rock-salt LiBr (space group Fm-3m) by HSE06@PBE → theoretical band gap E_g 6.29 eV; vs experiment: band gap = 7.6 eV (NaCl structure)
Rh5Ge3 (space group Cmmm) by optB88-vdW (remark: doubtful: it includes the strain energy of another functional's geometry) → E_form -0.28 eV/atom
Mg2ZnCd3Se2Te4 (space group C2) by r2SCAN → E_form -0.82 eV/atom
Al5PSb4 (space group R3m), at 4.5 GPa by LAK → cell volume per atom 26.7 A^3/atom
SrNiRuGe2 (space group I-4m2), +1.5% (001) biaxial strain by r2SCAN → lowest q = 0 optical phonon frequency ν_opt (minus sign if imaginary) 126.8 cm-1
LuHTeSe (space group Pm) by rVV10 → E_form -0.85 eV/atom
CdHg3ZnS5 (space group R3m) by PBEsol → Voigt–Reuss–Hill shear modulus 17.84 GPa, polycrystalline Young's modulus (Hill) 48.87 GPa, C11 88.04 GPa, C12 47.52 GPa, C13 46.94 GPa, C33 106.7 GPa
SrPtO3 (space group Imma) by HSE06 → theoretical min. direct gap 1.401 eV
B19 TiPt (space group Pmma) by LDA → cell volume per atom 14.8 A^3/atom; vs experiment: TiPt (Pm-3m): volume = 16.26 Å³/atom (diffraction)
Cd2SnO4 (space group Pbam), +1.5% uniaxial strain along [001] by PBEsol → theoretical min. direct gap 0.507 eV
manganese monogermanide (space group P2_13) by WC → DOS near E_F (about ±0.2 eV) 0.507 states/eV per atom, spin polarisation in the vicinity of the Fermi level -18.46 %, largest single-site spin moment (m_max) 2.102 μ_B; vs experiment: ordered moment = 1.83 μB (B20 cubic, for Mn, 10 K, neutron powder diffraction)
Hf4C3N (space group Pm-3m) by PBEsol → E_form -1.28 eV/atom
SrAuCuSi2 (space group I-4m2) by HSE06 (remark: without LO-TO splitting) → highest phonon wavenumber at q = 0 (without LO–TO splitting) 368 cm-1
MgTe (space group Cmc21) by HSE06 → cell volume per atom 33.8 A^3/atom; vs experiment: MgTe (P63mc): volume = 32.42 Å³/atom (diffraction)
L12 NbRh3, +3% biaxial strain parallel to (110), zero out-of-plane strain by HSE12 → lowest q = 0 optical phonon frequency ν_opt (minus sign if imaginary) 101.1 cm-1
Ga2At3 (space group I4_1/amd), +1.5% biaxial strain parallel to (110), zero out-of-plane strain by PET-MAD-S 1.6 (machine-learned potential) → strain energy 2.371 meV/atom, average of the two in-plane principal stresses (tension taken as positive) 0.654 GPa